First-principles data

At the r²SCAN level, a (010)-oriented CdSiN2 surface in Pna21, No. 33 (16.7-Å-thick slab) shows a surface energy of 1.92 J/m². At the PET-OMat-S (machine-learned potential) level, CoPd2Ni in R3m, No. 160 shows a bulk modulus of 171 GPa. According to MACE-MPA-0 (machine-learned potential), Lu at the Mn position in τ-MnAl (1 in every 16 substituted) (remark: doubtful: it relaxed to a cell whose proportions differ from the given one's by over 8%) has a substitution energy of 1.28 eV. At the PET-OMAD-S (machine-learned potential) level, a neutral C interstitial in Nb12InSb3 in Pmmm, No. 47 (32-atom supercell, referenced to the pure elements) shows a formation energy of 1.89 eV. At the GGA-PBEsol level, a (0001)-oriented TaSn2 surface in P6222, No. 180 (4.9-Å-thick slab) shows a surface energy of 1.26 J/m². At the r²SCAN+SOC level, an atomically thin sheet of HfZrS2Te2 in C2/m, No. 12 (1 layer thick) (remark: doubtful: it includes the strain energy of another functional's geometry) shows a formation energy of -1.38 eV per atom. At the r²SCAN level, AgCo2NiF8 in Cmmm, No. 65 (remark: not the ground state) shows a largest spin moment on one atom of 2.869 μB. At the r²SCAN+D3(BJ) level, In at the W position (site 1 of 2) in SnW2MoS8 in Pmm2, No. 25 (1 in every 4 substituted) shows a lattice constant a of 3.326 Å, a lattice constant b of 12.04 Å, a lattice constant c of 5.998 Å, a mean distance from the doped site to its 6 nearest neighbours of 2.599 Å and a change in volume per atom of 3.920 %. At the Stillinger-Weber (force field) level, a (11-20)-oriented Cd4HgSTe4 surface in R3m, No. 160 (9.0-Å-thick slab) shows a surface energy of 0.56 J/m². According to r²SCAN, Y4N2STeSe in Cm, No. 8 has a mean distance from Te to its 6 nearest neighbours of 3.204 Å and a mean distance from Se to its 6 nearest neighbours of 3.095 Å. According to HSE, a (110)-oriented ScCoCuIn surface in F-43m, No. 216 (4.4-Å-thick slab) has a calculated band gap of 0.00 eV. According to r²SCAN, a neutral vacant Sb site in ScAg2Sb in P4/mmm, No. 123 (32-atom host supercell) has a mean outward shift of the defect site's first shell of neighbours of -0.084 Å and a largest shift of a host atom of 0.116 Å. According to r²SCAN, a neutral Ag-on-Zr antisite (site 2 of 5) in Zr12AgAl3 in P4/mmm (32-atom cell, from the pure elements) has a formation energy of 0.49 eV. According to WC, Mn at the Cr position in CrTaC2 in R-3m, No. 166 (25% Mn substitution) has a density of states within about 0.4 eV of the Fermi level of 0.511 states/eV per atom, a spin polarisation near the Fermi level of 21.12 %, a net spin moment of the cell of 6.613 μB and a largest spin moment on one atom of 1.958 μB. At the r²SCAN level, a (11-20)-oriented rhombohedral KO3I surface (6.2-Å-thick slab) shows a mean distance to the nearest neighbour of 1.987 Å, a distance between the film's outermost nuclei of 4.938 Å and a shortest distance between two atoms of 1.798 Å. According to GGA-PBEsol, Pd6AlIn in Fm-3m has a density of states within about 0.4 eV of the Fermi level of 0.758 states/eV per atom, a shear modulus (Hill average) of 53.57 GPa, a Young's modulus (Hill average) of 146.3 GPa, an elastic constant C11 of 217.6 GPa, an elastic constant C12 of 163.8 GPa and an elastic constant C44 of 84.68 GPa. According to HSE, Ge2Si in C2, No. 5 has a volume of 19.8 Å³ per atom. At the HISS level, Ba2Pd3AuSn4 in P-4m2, No. 115 shows a density of states within about 0.4 eV of the Fermi level of 0.418 states/eV per atom. When Bi2Te3 (R-3m) is measured, the volume is 33.95 Å³/atom (diffraction). At the MACE-MPA-0+D3(BJ) (machine-learned potential) level, Bi2Te3 in Pnma, No. 62 shows a volume of 33.3 Å³ per atom. At the GGA-PBEsol level, a neutral B interstitial in Mg5Pd4In4 in P-1, No. 2 (26-atom supercell, referenced to the pure elements) shows a formation energy of 2.29 eV. At the MACE-MPA-0 (machine-learned potential) level, a neutral vacant Hf site (12-fold site) in Hf5Zr3N2 in C2/c, No. 15 (40-atom supercell, referenced to the pure elements) shows a formation energy of 2.35 eV. According to TASK, a (110)-oriented HfIr8 surface in I4/mmm, No. 139 (11.6-Å-thick slab) has a work function of 4.91 eV. At the PET-OMAD-S (machine-learned potential) level, ZrCuGa in F-43m, No. 216 shows a volume of 17.2 Å³ per atom. At the r²SCAN level, a neutral Ru-on-Ta antisite in TaRu5 in C2/c (36-atom cell) shows a mean outward shift of the defect site's first shell of neighbours of -0.048 Å and a largest shift of a host atom of 0.082 Å.